Calculated properties

With PBE, we obtain for alpha-tetraphosphorus trisulfide [Pnma, No. 62] an E_form of -0.17 eV/atom. When it is measured, the formation enthalpy is -154.81 kJ/mol. Calculations on rhombohedral Co3Sn2S2 [R-3m, No. 166] with PBE+D3 yield a cell parameter a of 5.315 Å and a c-axis lattice parameter of 12.995 Å. Measurements on it find a = 5.361, c = 13.136 Å (rhombohedral, 123 K). With SCAN, we obtain for CsCl-type thallium monobromide an average volume per atom of 31.4 Å3/atom. In the lab, it shows a volume of 31.52 Å³/atom (diffraction). Calculations on distorted inverse spinel lithium copper vanadate with B3LYP yield an average volume per atom of 10.8 Å3/atom. Experimentally, LiCuVO4 (Imma) has a volume of 10.29 Å³/atom (diffraction).